Computed values

CsCl-type FeAl, -0.8% biaxial strain in the (001) plane; PBE; ρ<sub>calc</sub> 5.839 g/cc; mean nearest-neighbor separation 2.483 Å; d<sub>min</sub>(Al–first shell) 2.483 Å; first-shell Al bond distance (max.) 2.483 Å; strain along the (001) plane normal 0.853 %; vs measured: unstrained FeAl (B2, Pm-3m): density = 5.5 g/cm³
Al2 Lu1 O6 Y1 (P-3m1), +3.6% uniaxial strain along [0001]; PBEsol; average electron effective mass 0.38 m0
YLuTa2O8 (P2), +1.2% biaxial strain in the (010) plane; r²SCAN; hole effective mass (harmonic mean over directions) 1.965 m0; strain energy 3.637 meV/atom; average in-plane stress (tensile positive) 4.221 GPa
delta-MoN (P6<sub>3</sub>mc); PBEsol; V/N 9.8 Å^3/atom; vs measured: volume = 10.01 Å³/atom (diffraction)
Br3 Cl3 Cs2 Pb2 (P-4m2), +2% biaxial strain in the (001) plane, other dimensions held; PBEsol; mean nearest-neighbor separation 3.121 Å; d<sub>min</sub>(Cs–first shell) 4.020 Å; first-shell Cs bond distance (max.) 4.191 Å
Nb1 Sb2 Ta5 (P-4m2), +1% biaxial strain in the (001) plane; PBE; DOS within ~0.2 eV of E<sub>F</sub> 0.398 states/eV per atom; strain energy 4.387 meV/atom; average in-plane stress (tensile positive) 3.802 GPa
LaPbP (P-6m2); PBEsol; DOS within ~0.2 eV of E<sub>F</sub> 0.488 states/eV per atom; Fermi-surface average of v<sub>F</sub> 6.071 10⁵ m/s
Ti3Co3SiGe2 (P-62m), P-62m order with 67% unlike pairs; PBE; V/N 13.5 Å^3/atom